- TiRh2NiB (P4/mmm): PBEsol ab-plane ρ × λ 10.37 10⁻¹⁶ Ω m², product of resistivity and electron mean free path along the c direction 9.486 10⁻¹⁶ Ω m²
- L12 ScIr3 (Pm-3m): PBEsol lowest zone-center optical phonon frequency (negative if imaginary) 129.7 cm^-1
- Al2NiSi (P6_3/mmc): HSE06 computed band-gap energy 0.00 eV
- BaCaZn2Sn2 (P-3m1): PBEsol (remark: doubtful: it relaxed to a cell whose proportions differ from the given one's by over 8%) D(E) averaged from about 0.2 eV below to about 0.2 eV above EF 0.215 states/eV per atom, modulus of rigidity (Hill average) 30.33 GPa, Young's modulus (Voigt–Reuss–Hill average) 73.69 GPa, elastic constant C11 106.2 GPa, elastic constant C12 23.17 GPa, elastic constant C13 29.00 GPa
- GaB2P3 (P3m1): vdW-DF3-opt2 incompressibility 122 GPa
- K4ICl7 (P1): DD-r²SCANH computed band-gap energy 3.93 eV
- YRhC2 (Amm2), +1% uniaxial strain along [010]: LDA+SOC (remark: doubtful) avg. Fermi velocity vF 3.524 10⁵ m/s
- MnP-type WP, +1% biaxial strain in the (010) plane: PBEsol D(E) averaged from about 0.2 eV below to about 0.2 eV above EF 0.439 states/eV per atom, energy difference ΔE with respect to the unstrained lattice 4.538 meV/atom, average in-plane stress (tensile positive) 4.815 GPa
- LiZrIrNi (F-43m): SevenNet-l3i5 (machine-learned potential) incompressibility 133 GPa
- VRuCo2 (P4/mmm): SOGGA computed band-gap energy 0.00 eV
- Hf3ScP4 (P3m1): r2SCAN D(E) averaged from about 0.2 eV below to about 0.2 eV above EF 0.309 states/eV per atom
- AlInTe2 (Cm): PBEsol mean atomic volume 27.3 Å³ per atom
- Cs2PuCl6 (P-3m1), +0.8% biaxial strain in the (11-20) plane: LDA+U net magnetic moment μ 0.44 μB/atom
- GeTe2 (P2_1/c): HSE12 computed band-gap energy 0.77 eV; vs measured: GeTe2 (phase not stated): optical gap = 0.84 eV (film, annealed at 60 °C, partly crystallised, Tauc plot)
- MnTe (Cmc2_1), -2.4% biaxial strain in the (100) plane: PBEsol Γ-point frequency of the computational cell's topmost phonon branch 206.8 cm^-1, maximum local spin moment 4.091 μ_B, energy difference ΔE with respect to the unstrained lattice 5.146 meV/atom, average in-plane stress (tensile positive) -1.145 GPa; vs measured: unstrained MnTe (NiAs type, P63/mmc): ordered moment = 5 μB (for Mn)
- ilmenite-type ZnGeO3, -1.2% biaxial strain in the (0001) plane: MN15-L computed band-gap energy 3.56 eV
- Sc3HfNb2P6 (C2/m): r2SCAN average distance from the Nb site to its 6 nearest neighbors 2.574 Å
- TaNbRu (I4mm): PET-MAD-S 1.6 (machine-learned potential) heat of formation -0.28 eV/atom
- SrAu5 (P6/mmm): PBEsol mean atomic volume 20.7 Å³ per atom; vs measured: volume = 21.10 Å³/atom (diffraction)
- Mg3CdO4 (Imm2), on the lattice of Mg3ZnO4: HSE06 computed band-gap energy 3.64 eV
- Lu4Te3SeS3 (C2): PET-OMAD-S+D3(BJ) (machine-learned potential) (remark: without LO-TO splitting) highest optical phonon frequency at Γ 327 cm^-1
- Mg2Zn3Al (R-3m), +0.8% biaxial strain in the (0001) plane: HSE06 lowest zone-center optical phonon frequency (negative if imaginary) 69.25 cm^-1
- beta-GaSe (P6_3/mmc), -1% biaxial strain in the (10-10) plane: HSE06+D3 mean atomic volume 24.7 Å³ per atom; vs measured: unstrained GaSe (P63/mmc): volume = 24.13 Å³/atom (diffraction)
- CB4Cl6O (R3m), at 3 GPa: HSE06+D3(BJ) computed band-gap energy 5.19 eV
- BaSiS3 (C2/m): HSE06 heat of formation -1.47 eV/atom
- ScIr2NiB (P4/mmm): SevenNet-0 (machine-learned potential) mean atomic volume 14.0 Å³ per atom
- SrZnSi (P6_3/mmc), on the lattice of BaZnSi: r2SCAN resistivity ρ at 300 K 97.1 μΩ-cm
- V8Pd (I4/mmm), at 3 GPa: PET-OMAD-S (machine-learned potential) lowest zone-center optical phonon frequency (negative if imaginary) 129.9 cm^-1
- In2GaSb2As (P3m1): PET-OMAD-S (machine-learned potential) incompressibility 45 GPa
- TiRuIrAl (F-43m): r2SCAN heat of formation -1.09 eV/atom
- ZrTiW4 (F-43m): PBEsol λe-ph 0.226, electronic mean free path ℓ at 300 K 14.08 nm
- SrMgZn2Ga (Imm2): HISS D(E) averaged from about 0.2 eV below to about 0.2 eV above EF 0.430 states/eV per atom